First-principles data

1. Cl3 I1 Tl2 Zn1 (#4): PBE V/N 35 Å³/atom
2. ordered Hf₀.₅Zr₀.₂₅Ti₀.₂₅Te₂ (#10): PBE+D3(BJ) V/N 27 Å³/atom
3. zinc-blende aluminum antimonide: MACE-MPA-0+D3(BJ) (machine-learned potential) V/N 29 Å³/atom [measured: volume 28.86 Å³/atom (diffraction)]
4. Cu2 Ni1 (#12): PBE V/N 12 Å³/atom
5. titanium orthosilicate (TiSiO₄) (#26): SevenNet-l3i5 (machine-learned potential) V/N 20 Å³/atom
6. Pb1 Se1 Te1 Zn1 (#160): PBE+D3(BJ) V/N 31 Å³/atom
7. BaMg2 (P63/mmc): SevenNet-0 (machine-learned potential) V/N 34 Å³/atom [measured: volume 34.04 Å³/atom (293 K, diffraction)]
8. BaSrO2 (P4/mmm): PBE V/N 20 Å³/atom
9. Mo1 O12 Te1 W2 (#1): MACE-MPA-0 (machine-learned potential) V/N 14 Å³/atom
10. O6 Sn1 Sr2 Ti1 (#87): PBE V/N 13 Å³/atom
11. C2 V1 Zr1 (#166): MACE-MPA-0 (machine-learned potential) V/N 11 Å³/atom
12. sudburyite (palladium antimonide) (#194): LDA V/N 20 Å³/atom [measured: volume 20.10 Å³/atom (diffraction)]
13. Cd4SSe3 (Pmm2): PET-OMat-S+D3(BJ) (machine-learned potential) V/N 28 Å³/atom
14. bismuth telluride (Bi₂Te₃) (#166): PBE+D3 V/N 35 Å³/atom [measured: volume 33.87 Å³/atom (diffraction)]
15. MnFe2Co2 (Imm2): PBEsol (remark: doubtful) V/N 10 Å³/atom
16. Cd1 Mg2 O3 (#71): PBE V/N 11 Å³/atom
17. B1 sodium hydride: PET-MAD-S 1.6+D3(BJ) (machine-learned potential) V/N 13 Å³/atom [measured: volume 14.53 Å³/atom (diffraction)]
18. Nb1 Se4 Sn1 (#10): PBE+D3(BJ) V/N 24 Å³/atom
19. B1 Ni1 Si2 Ti5 (#38): MACE-MPA-0 (machine-learned potential) V/N 14 Å³/atom
20. ordered Si₀.₅Sn₀.₂₅Ge₀.₂₅ (#11): PBEsol V/N 24 Å³/atom
21. Bi4O4I3Br (Pm): r²SCAN V/N 26 Å³/atom
22. B8 La1 Th1 W2 (#38): r²SCAN V/N 11 Å³/atom
23. CuAu-type In₀.₅Ga₀.₅P: PET-OMat-S (machine-learned potential) V/N 24 Å³/atom
24. SnSiGe2 (Pmn21): MACE-MPA-0 (machine-learned potential) V/N 25 Å³/atom